Simulation summary

At the r2SCAN+rVV10 level, Ga2Ge3Bi5 [P21/m] shows a total magnetic moment per atom of 0.00 Bohr magnetons per atom.
At the a learned potential, on a structure that the potential relaxed and DFT didn't level, trigonal Ti₄InNa₂Rb₂SbTe₈ [P3m1, #156] shows a MLIP-relaxed volume (no DFT relaxation) of 29.29 A^3/atom, a MLIP formation energy (MLIP-relaxed structure, no DFT relaxation) of -0.816 eV per atom and a MLIP energy above competing phases (MLIP-relaxed structure, no DFT relaxation) of 86 meV/atom.
At the DFT-r2SCAN level, La2O3 [R32] shows a calculated Eg of 3.77 eV. Experiment gives La2O3 (P-3m1) a band gap of 6.0 eV.
At the r2SCAN+rVV10 level, monoclinic TaFe₃Se₅ [Pm, #6] shows a density of 6.28 g/cm³, a formation energy with respect to competing phases of 41 meV/atom, an atomisation energy per atom of 4.60 eV per atom and a DOS(EF) of 0.22 per eV per atom.
At the r2SCAN+U level, cubic TiBeLiF₇ [P2₁3, #198] shows a density of 2.27 g/cm³ and a formation energy with respect to competing phases of 15 meV/atom.
At the PBEsol+DMFT at 600 K with a fixed double counting level, monoclinic CuPd₃Ni₂ [C2/m, #12] shows a magnetic-ion share of the DMFT DOS at the gap edge where that share is smaller (0 if gapless or if a wide band sets the gap) of 0.00 %.
According to DFT-r2SCAN, trigonal HfYbDy [P3̄, #147] has a density of 9.52 g/cm³ and a DOS(EF) of 0.95 per eV per atom.
According to DFT-r2SCAN, monoclinic Ru₂TiO₆ [P2₁/c, #14] has a volume per atom of 10.5 A^3/atom.
According to r2SCAN+rVV10, monoclinic Au₂PbO₅ [C2/c, #15] has a formation energy per atom of -0.41 eV per atom.
According to r2SCAN+rVV10, monoclinic CrPdSe₃ [P2₁/m, #11] (remark: the magnetic order is undecided) has a maximum magnetic moment on an individual atom of 3.26 μ_B, a saturation magnetic polarisation Js of 0.37 T, an absolute DOS spin polarization at EF of 30 % and a ferromagnetic stabilization energy relative to the lowest competing magnetic order of 0.0 meV per magnetic atom.
At the DFT-r2SCAN level, the (11-1) surface of Ru2O5 [C2/c] shows a WF of 6.64 eV.
At the DFT-r2SCAN level, tetragonal RuFeMn₂(111) [I4/mmm, #139] shows a surface formation energy of 2.26 J/m2.
According to r2SCAN+U, CrVWO6 [P-421m] has a formation energy per atom of -2.37 eV per atom.
At the r2SCAN+U level, monoclinic MoIn₂O₅ [P2₁/c, #14] shows a volume per atom of 12.2 A^3/atom.
At the DFT-r2SCAN level, orthorhombic SnMgP₂ [Pna2₁, #33] shows a density of 3.40 g/cm³, a formation energy with respect to competing phases of -7 meV/atom and an atomisation energy per atom of 3.34 eV per atom.
At the DFT-r2SCAN level, orthorhombic BeCdO₂ [Pca2₁, #29] (non-spin-polarized) shows a density of 6.30 g/cm³ and an atomisation energy per atom of 4.72 eV per atom.
At the DFT-r2SCAN level, monoclinic Al₃CoFe [C2/m, #12] shows a maximum magnetic moment on an individual atom of 0.58 μ_B, a saturation magnetic polarisation Js of 0.03 T, an absolute DOS spin polarization at EF of 28 % and a ferromagnetic stabilization energy relative to the lowest competing magnetic order of -77.9 meV per magnetic atom.
At the DFT-r2SCAN level, cubic CoVLiGe [F4̄3m, #216] shows a maximum magnetic moment on an individual atom of 1.53 μ_B, a saturation magnetic polarisation Js of 0.25 T and an absolute DOS spin polarization at EF of 100 %.
According to r2SCAN+rVV10, Sr2HfS3 [P63/mmc] has a compression modulus of 81 GPa.
According to r2SCAN+U, Sr2MnO4 [I4/mmm] has a volume per atom of 12.8 A^3/atom. When Sr2MnO4 (I4/mmm) is measured, the volume is 12.80 Å³/atom (diffraction).
At the r2SCAN+U+rVV10 level, orthorhombic VSnMnO₆ [Pbcn, #60] shows a volume per atom of 10.6 A^3/atom.
According to DFT-HSE06, GeTeSe [P21/m] has a calculated Eg of 0.00 eV.
According to DFT-r2SCAN, the (10-14) surface of HgTiO3 [R3c] has a surface formation energy of 0.82 J/m2.
At the DFT-r2SCAN level, tetragonal Al₇Cr₄Nb [P4/mmm, #123] shows an elastic shear modulus of 65 GPa and a modulus of elasticity in tension of 164 GPa.
At the DFT-HSE06 level, orthorhombic bismuth ferrite shows a calculated smallest valence-to-conduction band separation at the same k-point of 2.97 eV and a density of 8.73 g/cm³. When BiFeO3 (R3c) is measured, the density is 8.31 g/cm³ (polycrystal, pycnometer).
According to DFT-r2SCAN, rhombohedral Zr₇B₃ [R3̄m, #166] has a calculated Eg of 0.00 eV.
At the r2SCAN+U level, tetragonal V₂PO₄F [I4₁/amd, #141] shows a density of 3.77 g/cm³ and a formation energy with respect to competing phases of 2 meV/atom.
At the DFT-r2SCAN level, Si3BN5 [R-3] shows a volume per atom of 10.0 A^3/atom.
According to DFT-r2SCAN, hexagonal ZrSi₂N₄ [P6₁, #169] has a density of 4.01 g/cm³, a formation energy with respect to competing phases of 117 meV/atom and an atomisation energy per atom of 6.22 eV per atom.
At the DFT-HSE06 level, monoclinic Cs₁₂GaGe₄NbS₁₈ [Cm, #8] shows a calculated Eg of 1.74 eV.
At the DFT-r2SCAN level, Sr2IrSiSe6 [P-1] shows a formation energy per atom of -1.18 eV per atom.
At the DFT-r2SCAN level, monoclinic zirconia [C2/m, #12] shows a compression modulus of 171 GPa. In experiments on ZrO2 (ZrO2 type, 7-coordinated, P21/c), the bulk modulus is 210 GPa.